r2SCAN + spin-orbit coupling predicts that Ag₂CdO₄ (I4₁/amd, tetragonal) (remark: The undoped crystal's own electrons and holes change the coefficient by 10 μV/K or more up to 10¹⁸ per cm³ at 600 K and up to 10²⁰ at 900 K, and the second set's often at heavier doping and lower temperature too. Those values, of which some even have their sign reversed, hang on the gap, and on giving electrons and holes the same relaxation time. r2SCAN usually makes a gap too narrow. HSE06 gives these bands a gap of 1.99 eV) has an a-axis electrical conductivity per relaxation time σ/τ of the undoped material at 600 K of 0.010 ×10¹⁸ per Ω m s, an a-axis electrical conductivity per relaxation time σ/τ of the undoped material at 900 K of 0.25 ×10¹⁸ per Ω m s, a ratio of c-axis electrical conductivity to relaxation time at 600 K without doping of 0.0054 ×10¹⁸ per Ω m s and a ratio of c-axis electrical conductivity to relaxation time at 900 K without doping of 0.12 ×10¹⁸ per Ω m s. DFT (r2SCAN) gives W₂N (P6₃/mmc, hexagonal) (at 300 K) a cubic force at classical thermal amplitudes (% of harmonic) of 12, a four-phonon percentage of the total scattering rate of heat-carrying phonons of 9 and a Wigner coherence term as a percentage of total κL of 0.00. HSE06 + spin-orbit coupling gives p-type transport in BaAu₂SnS₄ (C222₁, orthorhombic) a S at carrier concentration 1e+18 cm⁻³ and T = 900 K of 552 uV/K, a S at carrier concentration 1e+19 cm⁻³ and T = 900 K of 356 uV/K, a S at carrier concentration 1e+20 cm⁻³ and T = 900 K of 172 uV/K and a S at carrier concentration 1e+21 cm⁻³ and T = 900 K of 39 uV/K. HSE06 + spin-orbit coupling predicts that p-type transport in Y₃AlO₆ (R-3, rhombohedral) has a S at carrier concentration 1e+18 cm⁻³ and T = 600 K of 767 uV/K, a S at carrier concentration 1e+19 cm⁻³ and T = 600 K of 569 uV/K, a S at carrier concentration 1e+20 cm⁻³ and T = 600 K of 371 uV/K and a S at carrier concentration 1e+21 cm⁻³ and T = 600 K of 178 uV/K. DFT (r2SCAN) predicts that RbZn₂(BO₃)Br₂ (R32, rhombohedral) (remark: signs depend on the cell's orientation) has a lattice-mediated part of the Pockels coefficient r11 of -0.08 pm/V and a lattice-mediated part of the Pockels coefficient r41 of 0.02 pm/V. r2SCAN+U predicts that Ga₂V₃O₈ (C2/c, monoclinic) has a maximum phonon frequency of 779 cm⁻¹, a highest longitudinal-optic mode frequency at the Brillouin zone centre of 771 cm⁻¹, an average phonon frequency of 396 cm⁻¹, a Debye temperature θD from the average phonon frequency of 761 K, a width of the widest forbidden frequency range between phonon bands of 0 cm⁻¹ and a zero-point energy of 73.7 meV per atom. HSE06 + spin-orbit coupling predicts that p-type transport in SrMg₂As₂ (P-3m1, trigonal) has a maximum S²σ/τ at 600 K for abs(S) ≥ 100 μV/K of 20 ×10¹⁰ W/(m K² s). DFT (r2SCAN) predicts that LaFeGe₃ (I4mm, tetragonal) has a maximum phonon frequency of 297 cm⁻¹, an average phonon frequency of 154 cm⁻¹, a Debye temperature θD from the average phonon frequency of 295 K, a width of the widest forbidden frequency range between phonon bands of 38 cm⁻¹, a zero-point energy of 28.6 meV per atom and a specific isochoric heat capacity cv at T = 298 K of 0.287 kJ/(kg K). When LaFeGe3 (I4mm) is measured, the Debye temperature is 298 K (polycrystal, calorimetric, adiabatic heat-pulse calorimetry). r2SCAN + spin-orbit coupling predicts that p-type transport in B-Nb₂O₅ (C2/c, monoclinic) has a (S²σ/τ)_max at T = 300 K of 9.2 ×10¹⁰ W/(m K² s), a (S²σ/τ)_max at T = 600 K of 19 ×10¹⁰ W/(m K² s) and a (S²σ/τ)_max at T = 900 K of 27 ×10¹⁰ W/(m K² s). DFT (r2SCAN) predicts that β-Cu₃V₂O₈ has an αV/3 at 100 K of 6.4 ppm/°C, an αV/3 at 200 K of 9.1 ppm/°C, an αV/3 at 300 K of 10.1 ppm/°C, an αV/3 at 400 K of 10.6 ppm/°C, an αV/3 at 500 K of 10.8 ppm/°C and an αV/3 at 700 K of 11.0 ppm/°C. r2SCAN+U+rVV10 and HSE06 predicts that CrSiF6·4H2O (P21/c) has a static relative permittivity of 5. DFT (r2SCAN) gives ordered Ba₀.₈Ca₀.₂F₂ (I4/m, tetragonal) (at 300 K) a heat-carrier mean free path (median) of 25 nm, a median phonon group velocity (heat-carrying modes) of 2.3 km s⁻¹ and a κ-weighted median phonon relaxation time of 9.5 ps.